Calculated properties

crystal  symmetry  theory  result  experimental value
Ba₅V₅O₁₄  P-3m1, trigonal  r²SCAN+rVV10  D(E) averaged from about 0.4 eV below to about 0.4 eV above E_F 0.262 states/eV per atom; spin polarization near the Fermi level 96.74 %; largest single-site spin moment (m_max) 1.748 Bohr magnetons  -
silver(II,III) oxide  P2₁/c, monoclinic  MACE-MPA-0 (machine-learned potential)  V/N 13.7 Å^3/atom  volume = 12.84 Å³/atom (diffraction)